First-principles data

Within r²SCAN+rVV10, a (01$\bar{1}$4)-oriented surface of MgSn$_{3}$Se$_{4}$S$_{2}$Cl$_{2}$ (P$\bar{3}$m1, no. 164) is found to have a surface energy of 0.41 J/m². MnPd$_{4}$ (I4/m, no. 87) was studied in r2SCAN, where its net magnetic moment equals 0.00 μB per atom. HfGeAs (P4/nmm, no. 129) was studied in r2SCAN, where its volume equals 18.4 Å³ per atom. Within DD-r²SCANH with spin-orbit coupling, Na$_{3}$SbSeS$_{3}$ (R3c, no. 161) is found to have an excess of the least direct gap over the band gap by DD-r2SCANH of 0.00 eV. Within r²SCAN+rVV10, Rb$_{3}$TlRe$_{4}$Se$_{10}$ (R3, no. 146) is found to have a volume of 29.5 Å³ per atom. YTaB4 (P6/mmm) was studied in r2SCAN, where its density equals 8.39 g/cm³, its energy above competing phases equals -51 meV/atom, its cohesive energy equals 6.93 eV/atom and its states at Fermi level equals 0.15 per eV per atom. TiWB$_{4}$ (Immm, no. 71) was studied in r2SCAN, where its formation energy equals -0.66 eV per atom. SiBCP (R3m) (temperature: 300) was studied in r2SCAN, where its lattice thermal conductivity along c at 300 K by the Boltzmann equation in r2SCAN equals 286.10 W/(m K). BaSrBiI (R3m, no. 160) was studied in r²SCAN+rVV10, where its formation energy equals -1.52 eV per atom. Within r2SCAN, C2Mo2N4NbTa3 (#6) is found to have a formation energy of -0.93 eV per atom. NbReSe4 (Pmma) was studied in HSE06+D3, where its computed least direct gap equals 1.55 eV, its density equals 8.56 g/cm³ and its energy above competing phases equals -49 meV/atom. Within r2SCAN, cubic YOF (F$\bar{4}$3m, no. 216) is found to have a volume of 13.0 Å³ per atom. In experiments on YOF (R-3m), the volume is 13.10 Å³/atom (diffraction). Within r²SCAN+rVV10, LiBa$_{3}$Zn$_{2}$Si$_{3}$ (P$\bar{6}$2m, no. 189) is found to have a density of 4.32 g/cm³, an energy above competing phases of 53 meV/atom, a cohesive energy of 3.30 eV/atom and a states at Fermi level of 0.32 per eV per atom. Within Boltzmann equation in r²SCAN+U, paramontroseite VO2 (Pnma) (temperature: 300) (remark: without scattering by spins) is found to have a mean lattice thermal conductivity at 300 K by the Boltzmann equation in r2SCAN+U of 11.67 W/(m K), a lattice thermal conductivity in r2SCAN+U at 300 K in the worst direction of 7.99 W/(m K) and a ratio of the lattice thermal conductivity in r2SCAN+U at 300 K in the best direction to that in the worst of 2.1. As measured, VO2 (P21/c) has a thermal conductivity of 3.5 W/(m K) (polycrystal, 99% dense, 295 K, laser flash). Within r2SCAN, Mg$_{2}$BC (P6$_{3}$/mmc, no. 194) is found to have a formation energy of 0.07 eV per atom. PrVO$_{4}$ (I4$_{1}$/a, no. 88) was studied in r²SCAN+U (remark: 4f levels left out), where its computed band gap equals 3.46 eV. As measured, PrVO4 (I41/amd) has a band gap of 3.06 eV (optical absorption). Within linear response in r²SCAN, Sc$_{7}$S$_{8}$ (Fm$\bar{3}$m, no. 225) (spin-orbit: if heavy) is found to have an electron-phonon coupling λ of 0.41. Within r²SCAN+rVV10, LuBiSe$_{2}$ (R$\bar{3}$m, no. 166) is found to have a volume of 29.3 Å³ per atom. Within r2SCAN, VBeSi (P6$_{3}$/mmc, no. 194) is found to have a volume of 11.3 Å³ per atom. Within r2SCAN, Ti$_{4}$B$_{2}$N$_{3}$ (P$\bar{3}$m1, no. 164) is found to have a bulk modulus of 282 GPa. Within perturbation theory (r²SCAN), MgPo (P6$_{3}$/mmc, no. 194) (temperature: 900, bands: hse06, carriers: electrons, doping: 19) is found to have an electronic permittivity, as AMSET was given it of 9.9. Within phonons at Γ and the response to a field (r²SCAN), Li$_{2}$Ti$_{2}$CoIrSi$_{2}$ (I$\bar{4}$2d, no. 122) (temperature: 900, bands: hse06, carriers: holes, doping: 19) is found to have a static permittivity, as AMSET was given it of 32.3 and a polar phonon's effective energy of 40 meV. CaCoGa$_{2}$Al$_{4}$ (P4/mmm, no. 123) was studied in r2SCAN, where its net magnetic moment equals 0.00 μB per atom. Within HSE06, K3SrScTi3O10 (Pm) is found to have a computed band gap of 4.98 eV.